| formula | space group | experiment | theory | remark | bulk modulus [GPa] |
|---|---|---|---|---|---|
| cubic barium tin oxide | Pm-3m | bulk modulus 178 GPa (cubic perovskite, powder, high-pressure x-ray diffraction) | GGA-PBE | - | 119 |
| hexagonal ordered Si0.5Sn0.5 | P63mc | - | SevenNet-l3i5 (machine-learned potential) | - | 50 |
| monoclinic ordered PdSi0.25Ge0.75 | Pm | - | MACE-MPA-0 (machine-learned potential) | - | 116 |
| tsumoite (bismuth monotelluride) | - | - | rVV10 | - | 35 |
| Au | Fm-3m | bulk modulus 165 GPa | GGA-PBE | doubtful | 141 |
| marcasite-type ruthenium diarsenide | - | - | RPBE | - | 142 |
| cubic MoOs2Al | Fm-3m | - | LDA | - | 311 |
| hexagonal ScCo3P2 | P6/mmm | - | PET-OMat-S (machine-learned potential) | - | 180 |
| trigonal ordered CdS0.5Se0.5 | P3m1 | - | PET-OMat-S (machine-learned potential) | - | 49 |
| tetragonal KLaHf2O6 | P4/mmm | - | SevenNet-l3i5 (machine-learned potential) | - | 166 |
| NbReB | Fmmm | - | SevenNet-l3i5 (machine-learned potential) | - | 315 |
| SnGe | P63/mmc | - | GFN1-xTB (tight binding) | doubtful: it relaxed to a cell whose proportions differ from the given one's by over 8% | 98 |
| cubic strontium hafnium oxide | - | - | GGA-PBE | - | 163 |
| SnC9Si6 | P3m1 | - | PET-MAD-S 1.6 (machine-learned potential) | - | 167 |
| CdO | P42/mnm | CdO (Fm-3m): bulk modulus 140 GPa | LDA | - | 100 |
| In2ScAlO4 | P-3m1 | - | SevenNet-0 (machine-learned potential) | - | 96 |